Calculated properties

DFT-PBE run on KCoO2 in I-4 finished: unit cell dimension a = 5.764 Å, cell parameter along the c axis = 7.277 Å, ρ_calc = 3.572 g/cm3, mean nearest-neighbor separation = 2.073 Å [observed: KCoO2 (tetragonal, P4/nmm): density = 3.65 g/cm³ (powder, directly measured, not X-ray density)]
DFT (r2SCAN) run on AuTe2I in Pmma, +1.5% uniaxial strain along [001] finished: unit cell dimension a = 12.87 Å, b = 4.085 Å, cell parameter along the c axis = 4.878 Å, ρ_calc = 7.500 g/cm3, mean nearest-neighbor separation = 2.888 Å, shortest center-to-vertex distance in the Au coordination polyhedron = 2.714 Å [observed: AuTe2I (Pmma): a = 12.579, b = 4.056, c = 4.741 Å (diffraction, on the paper's own axes)]
DFT-PBE run on AlZr2Ti in R-3m, -0.8% uniaxial strain parallel to [11-20] finished: unit cell dimension a = 4.850 Å, cell parameter along the c axis = 11.80 Å, ρ_calc = 5.372 g/cm3, mean nearest-neighbor separation = 2.944 Å, shortest center-to-vertex distance in the Al coordination polyhedron = 2.955 Å, distance from Al to its farthest first-shell neighbor = 2.959 Å
DFT-PBE run on NbWV2O8 in P2/m finished: unit cell dimension a = 4.747 Å, b = 2.937 Å, cell parameter along the c axis = 9.493 Å, ρ_calc = 6.358 g/cm3, mean nearest-neighbor separation = 1.972 Å, ∠(a, c) of the conventional cell = 91.31 deg
DFT-PBEsol run on AlGa3As4 in Pm, +2% biaxial strain parallel to (001) finished: unit cell dimension a = 7.079 Å, b = 4.095 Å, cell parameter along the c axis = 13.10 Å, ρ_calc = 4.688 g/cm3, mean nearest-neighbor separation = 2.476 Å, shortest center-to-vertex distance in the As coordination polyhedron = 2.472 Å
PBE+D3(BJ) run on MoSTe in P3m1, +2.4% biaxial strain parallel to (0001) finished: unit cell dimension a = 3.400 Å, cell parameter along the c axis = 25.46 Å, ρ_calc = 6.663 g/cm3, mean nearest-neighbor separation = 2.555 Å, shortest center-to-vertex distance in the Mo coordination polyhedron = 2.432 Å, distance from Mo to its farthest first-shell neighbor = 2.724 Å
DFT-PBEsol run on ReTiNb2 in P2/m, -2.4% biaxial strain parallel to (001) finished: unit cell dimension a = 2.740 Å, b = 4.407 Å, cell parameter along the c axis = 5.356 Å, ρ_calc = 10.97 g/cm3, mean nearest-neighbor separation = 2.717 Å, shortest center-to-vertex distance in the Ti coordination polyhedron = 2.740 Å
DFT-PBE run on AlGa3P3As in Cm, +1% biaxial strain parallel to (001) finished: unit cell dimension a = 13.18 Å, b = 3.974 Å, cell parameter along the c axis = 6.775 Å, ρ_calc = 3.846 g/cm3, mean nearest-neighbor separation = 2.401 Å, shortest center-to-vertex distance in the P coordination polyhedron = 2.374 Å
DFT-PBEsol run on TiTaAl2 in Amm2, +1% biaxial strain in the (010) plane finished: unit cell dimension a = 2.829 Å, b = 5.570 Å, cell parameter along the c axis = 24.85 Å, ρ_calc = 7.195 g/cm3, mean nearest-neighbor separation = 2.783 Å, shortest center-to-vertex distance in the Al coordination polyhedron = 2.774 Å
DFT-PBEsol run on Al2MnLa in P4/mmm finished: unit cell dimension a = 3.049 Å, cell parameter along the c axis = 7.639 Å, ρ_calc = 5.793 g/cm3, mean nearest-neighbor separation = 2.667 Å
DFT-PBE run on Bi in P4/nmm, at 3 GPa finished: unit cell dimension a = 4.498 Å, cell parameter along the c axis = 3.253 Å, ρ_calc = 10.54 g/cm3, mean nearest-neighbor separation = 3.222 Å, shortest center-to-vertex distance in the Bi coordination polyhedron = 3.222 Å, distance from Bi to its farthest first-shell neighbor = 3.253 Å [observed: Bi (arsenic structure, R-3m) at ambient pressure: density = 9.75 g/cm³]
DFT-PBE run on AlGa2B3N6 in P3m1 finished: unit cell dimension a = 2.886 Å, cell parameter along the c axis = 14.37 Å, ρ_calc = 4.533 g/cm3, mean nearest-neighbor separation = 1.686 Å
DFT-PBEsol run on Sn4CdS5 in I4/mmm, -0.75% biaxial strain parallel to (001) finished: unit cell dimension a = 4.006 Å, cell parameter along the c axis = 28.38 Å, ρ_calc = 5.452 g/cm3, mean nearest-neighbor separation = 2.710 Å, shortest center-to-vertex distance in the Cd coordination polyhedron = 2.637 Å, distance from Cd to its farthest first-shell neighbor = 2.833 Å
DFT-PBEsol run on SnPbSbCl in R3m, +1% biaxial strain parallel to (0001) finished: unit cell dimension a = 4.505 Å, cell parameter along the c axis = 20.38 Å, ρ_calc = 6.722 g/cm3, mean nearest-neighbor separation = 3.056 Å, shortest center-to-vertex distance in the Cl coordination polyhedron = 3.094 Å, distance from Cl to its farthest first-shell neighbor = 3.181 Å
PBE+D3(BJ) run on Ga2TeSe in R3m, at a pressure of 4 GPa finished: unit cell dimension a = 3.847 Å, cell parameter along the c axis = 23.09 Å, ρ_calc = 5.824 g/cm3, mean nearest-neighbor separation = 2.473 Å, shortest center-to-vertex distance in the Te coordination polyhedron = 2.597 Å, distance from Te to its farthest first-shell neighbor = 2.597 Å
DFT-PBE run on ZrHf3N4 in R-3m, +1% biaxial strain parallel to (10-10) finished: unit cell dimension a = 3.204 Å, cell parameter along the c axis = 31.93 Å, ρ_calc = 11.88 g/cm3, mean nearest-neighbor separation = 2.262 Å, shortest center-to-vertex distance in the Hf coordination polyhedron = 2.240 Å, distance from Hf to its farthest first-shell neighbor = 2.289 Å
DFT-PBEsol run on CoMnSeTe in P3m1, +1% uniaxial strain parallel to [0001] finished: unit cell dimension a = 3.728 Å, cell parameter along the c axis = 5.630 Å, ρ_calc = 7.854 g/cm3, mean nearest-neighbor separation = 2.514 Å, shortest center-to-vertex distance in the Co coordination polyhedron = 2.461 Å, distance from Co to its farthest first-shell neighbor = 2.624 Å
DFT-PBE run on VCu2MgO4 in P-6m2, -1.5% biaxial strain parallel to (0001) finished: unit cell dimension a = 3.258 Å, cell parameter along the c axis = 10.04 Å, ρ_calc = 4.790 g/cm3, mean nearest-neighbor separation = 1.924 Å, shortest center-to-vertex distance in the V coordination polyhedron = 1.874 Å, distance from V to its farthest first-shell neighbor = 1.881 Å
DFT-PBE run on CoEr2C4 in Ibam finished: unit cell dimension a = 7.426 Å, b = 9.486 Å, cell parameter along the c axis = 5.011 Å
PBE+U run on FeTlGeO4 in P213 finished: unit cell dimension a = 8.159 Å
DFT-PBE run on Sm2TiAlO6 in P4/mmm, at 4.5 GPa finished: unit cell dimension a = 3.831 Å, cell parameter along the c axis = 7.608 Å, ρ_calc = 7.011 g/cm3, mean nearest-neighbor separation = 2.043 Å
PBE+U run on NiAs2O4 in P42/mbc finished: unit cell dimension a = 8.352 Å, cell parameter along the c axis = 5.776 Å [observed: a = 8.237, c = 5.631 Å (tetragonal)]
PBE+D3(BJ) run on In2PI in P3m1, at 3 GPa finished: unit cell dimension a = 4.006 Å, cell parameter along the c axis = 22.62 Å, ρ_calc = 6.141 g/cm3, mean nearest-neighbor separation = 2.827 Å, shortest center-to-vertex distance in the In coordination polyhedron = 2.462 Å, distance from In to its farthest first-shell neighbor = 3.154 Å
DFT-PBEsol run on RbLaAu4O8 in I-4, -2.4% biaxial strain in the (001) plane finished: unit cell dimension a = 6.132 Å, cell parameter along the c axis = 10.36 Å, ρ_calc = 9.719 g/cm3, mean nearest-neighbor separation = 2.082 Å, shortest center-to-vertex distance in the Au coordination polyhedron = 1.993 Å, distance from Au to its farthest first-shell neighbor = 2.008 Å
DFT-PBEsol run on TiP in P63/mmc finished: unit cell dimension a = 3.454 Å, cell parameter along the c axis = 11.61 Å, ρ_calc = 4.366 g/cm3, mean nearest-neighbor separation = 2.438 Å [observed: a = 3.487 Å (room-temperature form, similar to NiAs), density = 4.08 g/cm³ (hexagonal, 298 K)]
PBE+D3(BJ) run on Hg6PAs in P-6m2, at a pressure of 2 GPa finished: unit cell dimension a = 5.952 Å, cell parameter along the c axis = 5.597 Å, ρ_calc = 12.66 g/cm3, mean nearest-neighbor separation = 2.956 Å, shortest center-to-vertex distance in the As coordination polyhedron = 2.976 Å, distance from As to its farthest first-shell neighbor = 3.278 Å
DFT-PBE run on Cr3Te4 in C2/m, -3% biaxial strain in the (010) plane finished: unit cell dimension a = 13.68 Å, b = 4.096 Å, cell parameter along the c axis = 6.762 Å, ρ_calc = 6.629 g/cm3, mean nearest-neighbor separation = 2.723 Å, shortest center-to-vertex distance in the Te coordination polyhedron = 2.706 Å [observed: Cr3Te4 (monoclinic NiAs-derived, ordered Cr vacancies, C2/m): a = 13.985, b = 3.934, c = 6.866 Å (ceramic, 300 K, powder XRD, on the paper's own axes)]
DFT-PBE run on CuS in P42/mmc, at a pressure of 10 GPa finished: unit cell dimension a = 3.309 Å, cell parameter along the c axis = 5.998 Å, ρ_calc = 4.835 g/cm3, mean nearest-neighbor separation = 2.233 Å, shortest center-to-vertex distance in the Cu coordination polyhedron = 2.233 Å, distance from Cu to its farthest first-shell neighbor = 2.233 Å [observed: CuS (P63/mmc) at ambient pressure: density = 4.6 g/cm³ (288 to 298 K)]
DFT-PBE run on CuAu-ordered Ga2SbAs in P-4m2 finished: unit cell dimension a = 4.235 Å, cell parameter along the c axis = 5.983 Å, ρ_calc = 5.201 g/cm3, mean nearest-neighbor separation = 2.565 Å, shortest center-to-vertex distance in the As coordination polyhedron = 2.535 Å, distance from As to its farthest first-shell neighbor = 2.535 Å
DFT-PBE run on Pt2Si3 in P63/mmc, -1% uniaxial strain parallel to [1-100] finished: unit cell dimension a = 3.916 Å, cell parameter along the c axis = 12.10 Å, ρ_calc = 9.720 g/cm3, mean nearest-neighbor separation = 2.474 Å, shortest center-to-vertex distance in the Pt coordination polyhedron = 2.430 Å, distance from Pt to its farthest first-shell neighbor = 2.731 Å [observed: Pt2Si3 (P63/mmc): a = 3.841, c = 11.924 Å (film, X-ray diffraction)]
DFT-PBE run on AlGaIn2O6 in R3 finished: unit cell dimension a = 5.232 Å, cell parameter along the c axis = 14.23 Å, ρ_calc = 6.237 g/cm3, mean nearest-neighbor separation = 1.984 Å, shortest center-to-vertex distance in the In coordination polyhedron = 2.125 Å, distance from In to its farthest first-shell neighbor = 2.323 Å
DFT (LDA) run on NbTaLi2O6 in R-3, +1.6% uniaxial strain parallel to [0001] finished: unit cell dimension a = 5.076 Å, cell parameter along the c axis = 13.86 Å, ρ_calc = 6.183 g/cm3, mean nearest-neighbor separation = 1.954 Å, shortest center-to-vertex distance in the Nb coordination polyhedron = 1.971 Å, distance from Nb to its farthest first-shell neighbor = 1.971 Å